DFT results

| formula | space group | system | method | remark | result | experiment |
|---|---|---|---|---|---|---|
| manganese dichloride | C2/m | - | rev-vdW-DF2 | - | cell volume per atom 22.1 Å³/atom | - |
| potassium metaantimonate | Fd-3m | - | PET-OMAD-S (machine-learned potential) | - | relative energy E_rel (reference: R-3 structure) 28.27 meV per atom | - |
| SrMnSbF | P4/nmm | +3% uniaxial strain along [001] | PET-OMat-S (machine-learned potential) | - | E_strain -165.4 meV per atom; applied uniaxial stress (σ > 0 for tension) 3.872 GPa | - |
| VTaSi4 | P2 | biaxially strained by +2% in the (100) plane, cell otherwise fixed | GGA-PBE | - | mean density of states in a window of roughly ±0.4 eV centred on EF 0.397 states/eV per atom | - |
| AgAsSe2 | R-3m | at 0.5 gigapascals | r²SCAN | - | volume change -0.670 % | - |
| Fe2BiTiO6 | R3 | -1.6% [0001] uniaxial strain | GGA-PBEsol | - | mean density of states in a window of roughly ±0.2 eV centred on EF 0.771 states/eV per atom; largest atomic spin magnetic moment 3.520 Bohr magnetons; E_strain 1.102 meV per atom; applied uniaxial stress (σ > 0 for tension) -1.746 GPa | - |
| ordered NiGe0.25Si0.75 | R3 | (0001) in-plane biaxial strain of +2.4% | GGA-PBEsol | - | computed bandgap 0.00 eV | - |
| TaTi | Cmmm | (001) in-plane biaxial strain of +2% | SevenNet-0 (machine-learned potential) | - | cell volume per atom 17.8 Å³/atom | - |
| NiPdGe2 | P21/m | - | LDA | - | shortest Ni–X distance (X in the first shell) 2.306 angstrom; maximum distance from Ni to its first-shell neighbors 2.858 angstrom | - |
| Li4NCl | R-3m | - | GGA-PBEsol | - | compression modulus 42 GPa | - |
| Mg2GeO4 | Fd-3m | - | GLLB-SC | - | computed smallest valence-to-conduction band gap at the same k-point 6.090 eV | Mg2GeO4 (spinel, Fd-3m): optical gap 5.1 eV (film, spectroscopic ellipsometry) |
| magnesium germanium nitride | R-3m | - | GGA-PBE | - | cell volume per atom 9.7 Å³/atom | - |
| MgBaNa2P2O8 | P-3 | - | GGA-PBE | without LO-TO splitting | top zone-centre optical mode 1069 cm^-1 | - |
| ordered AlP0.375As0.625 | P2 | - | GFN1-xTB (tight binding) | without LO-TO splitting | top zone-centre optical mode 405 cm^-1 | - |
| MgBaSe2 | R-3m | at 6 gigapascals | PBE+D4 | doubtful | min. optical phonon freq. at Γ (imag. as negative) 120.7 cm^-1 | - |
| CuNiSe2S2 | P2/m | +1.5% [001] uniaxial strain | optB88-vdW | - | mean density of states in a window of roughly ±0.2 eV centred on EF 0.544 states/eV per atom | - |
| Ge3Si | P3m1 | +2.25% shear strain between [0001] and [11-20] | Tersoff (force field) | - | min. optical phonon freq. at Γ (imag. as negative) 118.7 cm^-1 | - |
| RuMoV2 | Fm-3m | at 3 gigapascals | MACE-MPA-0 (machine-learned potential) | without LO-TO splitting | top zone-centre optical mode 258 cm^-1 | - |
| ZrS2 | P-3m1 | -1.5% biaxial strain in the (0001) plane | PBE+D3(BJ) | - | cell volume per atom 21.3 Å³/atom | - |
| MgW2 | Fd-3m | - | GGA-PBE | - | formation enthalpy 0.53 eV per atom | - |
| ZrTiO4 | P21/m | - | PW91 | doubtful: it includes the strain energy of another functional's geometry | formation enthalpy -3.23 eV per atom | ZrTiO4 (orthorhombic alpha-PbO2 type, disordered, Pbcn): formation enthalpy -2015 kJ/mol, or -3.481 eV/atom (powder, 298 K, oxide-melt solution calorimetry with tabulated oxide enthalpies) |
| diarsenic trisulfide | C2/m | - | PET-OMAD-S+D3(BJ) (machine-learned potential) | - | cell volume per atom 19.0 Å³/atom | As2S3 (P21/c): volume 23.14 Å³/atom (diffraction) |
| PdPtTi6 | P4/mmm | - | PET-OMat-S (machine-learned potential) | - | min. optical phonon freq. at Γ (imag. as negative) 70.99 cm^-1 | - |
| Sn2LaKO6 | P4/mmm | (110) in-plane biaxial strain of +0.5% | BLYP+D3(BJ) | - | E_strain 0.615 meV per atom; direction-averaged in-plane stress σip (positive for tension) 1.383 GPa | - |
| rock-salt ScP | Fm-3m | at 16 GPa | MACE-MPA-0 (machine-learned potential) | without LO-TO splitting | top zone-centre optical mode 393 cm^-1 | - |
| cadmium(II) sulfide | P63mc | - | GGA-PBE | - | cell volume per atom 26.0 Å³/atom | CdS (F-43m): volume 24.81 Å³/atom (diffraction) |
| ZrHfSiN3 | P3m1 | - | GGA-PBE | - | formation enthalpy -1.01 eV per atom | - |
| Ni2CdO4 | Fd-3m | - | GGA-PBEsol | - | formation enthalpy -0.91 eV per atom | - |
| Ti4C3 | R-3m | (10-10) in-plane biaxial strain of -1.5% | GGA-PBEsol | - | mean density of states in a window of roughly ±0.2 eV centred on EF 0.720 states/eV per atom; E_strain 3.089 meV per atom; direction-averaged in-plane stress σip (positive for tension) -2.677 GPa | - |
| PbSnBr4 | P4/nmm | - | rVV10 | without LO-TO splitting | top zone-centre optical mode 158 cm^-1 | - |
| SnP2S6 | - | ultrathin sheet, both in-plane lattice constants changed by +4% | PBE+D3 | - | E_vac − E_CBM 5.32 eV | - |
| scandium trifluoride | P-3m1 | - | HSE06 | - | computed bandgap 8.21 eV | - |